Computed values

Formula, Symmetry, Case, Method, Remark, Calculated minimum direct band gap [eV], observed
tetragonal AgCsO, "I4/mmm, No. 139", -, DFT-r2SCAN, -, 1.825, -
orthorhombic Hf2PbSrO6, "Pmm2, No. 25", -, HSE06@PBE, -, 4.772, -
monoclinic ZnMg5O6, "C2/m, No. 12", -1% biaxial strain in the (001) plane, DFT-PBE, -, 3.850, -
rhombohedral NbKS3, "R3m, No. 160", -, DFT (LDA), doubtful: the gap is so narrow that the bands may be crossed or inverted, 1.266, -
W4SSe7, P3m1, -, rev-vdW-DF2, -, 1.130, -
SnSSe, -, nanosheet, HSE06@PBE, -, 1.817, -
β-trisilicon tetranitride, -, "+2% biaxial strain in the (10-10) plane, other dimensions held", HSE06@PBE, -, 5.686, "unstrained Si3N4 (cubic spinel, Fd-3m): band gap 4.8 eV (powder, soft X-ray absorption and emission spectroscopy)"
orthorhombic dicadmium stannate, "Pbam, No. 55", -, PW91, -, 0.407, -
trigonal ordered YSc1.5In0.5N3, "P3m1, No. 156", -, DFT-r2SCAN, -, 1.533, -
HfZrO4, P21/m, -1.5% biaxial strain in the (010) plane, WC, -, 4.165, -
zinc-blende Si0.5Ge0.5, "F-43m, No. 216", -, GW (G0W0 from LDA), -, 2.242, -
hexagonal ordered ScIn0.5Ga0.5O3, "P-6m2, No. 187", -, HSEsol, -, 4.133, -
HgPbSe2, P3m1, -, r2SCAN0, -, 2.008, -
monoclinic Ge2Sc2S2Te3, "Cm, No. 8", -, DFT-r2SCAN, -, 0.891, -
rhombohedral Al2YLaO6, "R32, No. 155", "+3.6% uniaxial strain along [11-20], other dimensions held", PBE0+D3(BJ)-ATM, "doubtful: the cells may differ in a second way, such as a distortion that only some of them made, so their differences needn't come from the stated change", 6.622, -
HfPtS4, P2/m, -, rVV10, -, 0.923, -
w-boron nitride, "P63mc, No. 186", -, DFT-HSE06, -, 9.901, "BN (hexagonal (layered), P63/mmc): smallest direct gap 6.42 eV (film, 300 K, photocurrent excitation spectroscopy)"
orthorhombic SiTeO4, "Cmmm, No. 65", -, HSE06@PBE, -, 1.725, -
orthorhombic BC2N, "Pmm2, No. 25", -0.75% biaxial strain in the (100) plane, GW (G0W0 from PBE), -, 3.300, -
anti-K2NiF4-type Ba4As2O, -, +2.4% biaxial strain in the (100) plane, DFT-PBEsol, -, 0.528, -
rhombohedral Zn2KBO3Cl2, "R32, No. 155", +1.6% biaxial strain in the (0001) plane, HSE06@PBE, -, 6.000, -
CuAu-ordered Al0.5Ga0.5N, "P-4m2, No. 115", "+2% biaxial strain in the (001) plane, other dimensions held", PBEsol+D3, -, 2.623, -
Cd3ZnTe2Se2, Amm2, "-3.6% uniaxial strain along [001], other dimensions held", HSE06@PBE, -, 1.311, -
Zn4InGaO7, P63/mmc, +2.4% biaxial strain in the (0001) plane, HSE03, -, 2.343, -
orthorhombic TaPb2ScO6, "Amm2, No. 38", +1.2% biaxial strain in the (010) plane, DFT-PBEsol, -, 2.957, -
polar orthorhombic hafnium(IV) oxide, "Pca21, No. 29", -0.75% biaxial strain in the (001) plane, DFT-r2SCAN, -, 5.088, "unstrained HfO2 (monoclinic, P21/c): smallest direct gap 5.61 eV (powder, 300 K, diffuse reflectance)"
WSeTe, P63mc, "+1.5% biaxial strain in the (0001) plane, other dimensions held", PBE+D3(BJ), -, 1.216, -
Sc2GaN3, P3m1, on the lattice of In2GaN3, DFT-r2SCAN, -, 2.463, -
Si6GeC5, P31m, -, PBE+D3, -, 1.646, -
monoclinic NbS2Cl2, "C2/m, No. 12", -, GW (G0W0 from PBE), -, 2.584, -
TlPbClI2, P4/mmm, at 4.5 GPa, DFT-PBEsol, doubtful: the gap is so narrow that the bands may be crossed or inverted, 0.331, -
WMo3S4Se4, P3m1, -, rev-vdW-DF2, -, 0.536, -